First-principles data

compound, space group, system, functional, remark, result, experiment
C16 Zr2Ni, I4/mcm, -, "PET-OMATPES (a learned potential that was trained on r2SCAN), at its own relaxed structure and not DFT's", -, V/N 18.3 Å³ per atom, volume 18.32 Å³/atom (diffraction)
H3O6RbSe2, P212121, -, B3LYP, -, calculated band gap Eg 5.97 eV, "optical gap 4.84 eV (single crystal, 293 K, optical absorption edge)"
BaS5Sn2, Pccn, -, HSE06 hybrid DFT, -, a 6.691 Å; b 10.705 Å; unit-cell edge length c 11.672 Å, "a = 6.674, b = 10.607, c = 11.394 Å (293 K, diffraction, on the paper's own axes)"
Al2CuO4 spinel, -, -, PBE0, in its own antiferromagnetic order, net magnetic moment μ 0.00 μB per atom, -
WB4, P63/mmc, -, SCAN, -, elastic constant C33 1020 GPa; elastic constant C44 158 GPa; elastic constant C66 226 GPa, -
LiCu3TiS4, P-43m, on the r2SCAN structure, DD-r2SCANH with spin-orbit coupling, -, calculated Eg^dir 3.23 eV, -
trirutile NiO6Ta2, -, -, DFT (PBE), -, V/N 11.6 Å³ per atom, volume 11.33 Å³/atom (diffraction)
Al5Co2, P63/mmc, -, HSEsol, -, net magnetic moment μ 0.00 μB per atom, -